{"formula": "LiBr (lithium bromide)", "sg": "F-43m", "xc": "PBEsol", "bulk modulus [GPa]": 21, "expt.": "LiBr (rocksalt, Fm-3m): bulk modulus = 23.8 GPa (293 K)"}
{"formula": "CsAu", "sg": "Pm-3m", "xc": "PET-OMAD-S (machine-learned potential)", "volume [Å³/atom]": 36.0, "expt.": "volume = 38.71 Å³/atom (diffraction)"}